Calculated properties

TiNbN$_2$ (C2/m) / LDA / B$_0$: 334 GPa
MgO (Fm-3m) / PET-OMat-S (machine-learned potential) / B$_0$: 153 GPa; vs expt.: bulk modulus = 159.9 GPa
Sb$_2$S$_3$ (R$\bar{3}$m) / PBE+D3(BJ) / B$_0$: 39 GPa; vs expt.: Sb2S3 (Pnma): bulk modulus = 26.9 GPa
Au$_5$Zn (R32) / PET-OMat-S (machine-learned potential) / B$_0$: 124 GPa
PtSe (P4$_2$/mmc) / r²SCAN / B$_0$: 118 GPa
CdSc$_2$O$_4$ (Fd$\bar{3}$m), fixed CdIn$_2$O$_4$ cell / PBE / B$_0$: 97 GPa
CaMgAsCl (Pmm2) / PBE / B$_0$: 38 GPa
rock-salt AgBr (Fm-3m), started as rocksalt / r²SCAN / B$_0$: 45 GPa; vs expt.: bulk modulus = 37.77 GPa (isothermal)
Sr (C2/m) / PET-OMAD-S (machine-learned potential) / B$_0$: 12 GPa; vs expt.: Sr (Fm-3m): bulk modulus = 12 GPa
MoZr$_{2}$CN$_{2}$ (P3m1, #156) / PET-MAD-S 1.6 (machine-learned potential) / B$_0$: 245 GPa
Sc$_3$BPb (Pm$\bar{3}$m) / MACE-MPA-0 (machine-learned potential) / B$_0$: 64 GPa
HfTaSi$_8$C$_{10}$ (Cm) / GFN1-xTB (tight binding) / B$_0$: 181 GPa
MgZnSc4O8 (F-43m) / MACE-MPA-0 (machine-learned potential) / B$_0$: 149 GPa
Mg$_4$N (Pm$\bar{3}$m) / PET-OMat-S (machine-learned potential) / B$_0$: 59 GPa
B2 ScCu (Pm-3m) / PBEsol / B$_0$: 100 GPa
Ag (Fm$\bar{3}$m) / revPBE / B$_0$: 81 GPa; vs expt.: bulk modulus = 100 GPa (approximate value)